orthorhombic Sn2TiSiO8 in Cmm2 by DFT (PBEsol) -> hole mass (harmonic mean over directions) 1.561 m_e
cubic AgSb3 in Pm-3m by DFT-LDA -> density of states within about 0.2 eV of the Fermi level 0.625 states/eV per atom
orthorhombic Cs2Ni2As2O7 in Imm2 by PBE+U -> largest spin moment on one atom 2.050 μB
hexagonal Zr6BSnSi in P-6 by PET-OMat-S (machine-learned potential) -> elastic constant C44 72.32 GPa
rhombohedral ordered Cd0.5Hg0.5Te in R3m by DFT-LDA -> volume 33 Å³/atom
orthorhombic hydrogen in Cmce by rev-vdW-DF2 -> energy relative to the I4/mmm structure -1.15 meV/atom
orthorhombic Na6Cl5Br in Cmmm, (010) biaxial strain, ε = -1.5% by DFT (PBE) -> electron effective mass 0.38 m_e
orthorhombic CaTaNb2O6 in Amm2, (100) biaxial strain, ε = -3% by CHGNet 0.3.0 (machine-learned potential) -> energy relative to the unstrained cell 24.95 meV/atom, mean in-plane stress, positive in tension -9.299 GPa
tetragonal ordered Sn0.1Si0.4Ge0.5 in I-4m2 by DFT (PBE) -> elastic Debye temperature 391.1 K
monoclinic W3MoGe2Si6 in C2/m, (100) biaxial strain, ε = -3% by DFT (PBE) -> volume 13 Å³/atom
H2NiO2 in P-3m1 by PBE+D2 -> largest spin moment on one atom 1.601 μB [measured: ordered moment = 2 μB (beta, brucite type, powder, for Ni, neutron diffraction)]
orthorhombic lead zirconate titanate 50/50 in Imm2 by DFT (PBEsol) (remark: doubtful: the cell's symmetry or starting geometry may have kept it from a lower structure) -> hole mass (harmonic mean over directions) 0.505 m_e
orthorhombic Ag5PS4Cl2 in Amm2, +1.6% (010) biaxial strain, out-of-plane dimension fixed by HSE06@PBE -> calculated band gap 2.4 eV [measured: unstrained Ag5PS4Cl2 (Amm2): optical gap = 2.71 eV (at room temperature, by diffuse reflectance)]
antiperovskite tetramanganese nitride by PET-OMat-S (machine-learned potential) -> formation energy -0.2 eV/atom [measured: formation enthalpy = -30 kcal/mol, or -0.26 eV/atom (298 K)]
monoclinic Pt3Cd4 in C2/m, (001) biaxial strain, ε = -1.5% by DFT (PBEsol) (remark: doubtful: it includes the strain energy of another functional's geometry) -> energy relative to the unstrained cell -4.266 meV/atom
hexagonal indium(II) sulfide in P63/mmc by DFT (PBE) -> density of states within about 0.2 eV of the Fermi level 0.338 states/eV per atom
orthorhombic Fe2CoPtNi4 in Pmmm by PW91 -> density of states within about 0.2 eV of the Fermi level 0.617 states/eV per atom, spin polarisation near the Fermi level -45.22 %, largest spin moment on one atom 2.847 μB
alpha-germanium by GFN1-xTB (tight binding) -> volume 24 Å³/atom [measured: volume = 22.64 Å³/atom (298 K, diffraction)]
tetragonal BiRuO3 in P4mm by rSCAN (remark: doubtful: it includes the strain energy of another functional's geometry) -> formation energy -1.0 eV/atom
IrZn in P63/mmc, on the lattice of IrSn by DFT (PBE) (remark: doubtful) -> density of states within about 0.2 eV of the Fermi level 1.445 states/eV per atom, mean Fermi velocity 2.968 10⁵ m/s
NaCuI2 in P4/mmm by DFT (PBE) -> shear modulus (Hill average) 11.02 GPa, Young's modulus (Hill average) 28.94 GPa, elastic constant C11 40.84 GPa, elastic constant C12 17.79 GPa, elastic constant C13 18.69 GPa, elastic constant C33 40.96 GPa
hexagonal SbNbTe4 in P-6m2 by PBE+D3(BJ) -> volume 27 Å³/atom
monoclinic WRu3O8 in P2/m by r2SCAN meta-GGA -> volume 11 Å³/atom
orthorhombic RbYOSe in Pmm2, same cell size and shape as RbLaOSe by DFT (PBEsol) -> shear modulus (Hill average) 15.97 GPa, Young's modulus (Hill average) 38.79 GPa, Poisson's ratio (Hill average) 0.215, longitudinal speed of sound in a polycrystal 3.500 km/s, transverse speed of sound in a polycrystal 2.110 km/s